Heusler Rh2MnSn: calculated and measured properties

Volume: calculated: MACE-MPA-0 (a learned potential that was trained on PBE), at its own relaxed structure and not DFT's 15.64 Å³/atom; rSCAN 15.39 Å³/atom; BEEF-vdW 15.82 Å³/atom; GGA-PBEsol 14.93 Å³/atom; vdW-DF3-opt2 15.14 Å³/atom; r²SCAN 15.28 Å³/atom; HSE 15.32 Å³/atom; LDA 14.41 Å³/atom; optPBE-vdW 15.69 Å³/atom; SCAN 15.15 Å³/atom; HSEsol 14.91 Å³/atom; GGA-PBE 15.57 Å³/atom; PBE0 15.32 Å³/atom; PW91 15.65 Å³/atom | measured: 15.20 Å³/atom (diffraction); 15.27 Å³/atom (diffraction)
Lattice constant a: calculated: PBE0 6.259 Å; HSE06+D3 6.177 Å; r2SCAN0 6.235 Å; r2SCANh 6.247 Å; r²SCAN 6.253 Å; HSEsol 6.202 Å; HSE 6.258 Å; LAK 6.365 Å; GGA-PBE 6.292 Å; SCAN 6.235 Å; r2SCAN+D4 6.233 Å; r2SCAN+D3 6.224 Å; GGA-PBEsol 6.205 Å; r2SCAN+rVV10 6.23 Å | measured: 6.252 Å (diffraction); 6.242 Å (diffraction)
Net moment: calculated: LAK 1.262 μB/atom; HSE 1.284 μB/atom; PW91 1.185 μB/atom; GGA-PBE 1.19 μB/atom; optPBE-vdW 1.178 μB/atom; r2SCAN+D3 1.255 μB/atom; GGA-PBEsol 1.17 μB/atom; r²SCAN 1.26 μB/atom; HSE12 1.284 μB/atom; PBE0 1.285 μB/atom; r2SCAN+D4 1.255 μB/atom; revPBE+SOC 1.177 μB/atom; LDA 1.143 μB/atom; PBEsol+SOC 1.172 μB/atom | measured: 0.775 μB (saturation moment per atom, Heusler, 5 K)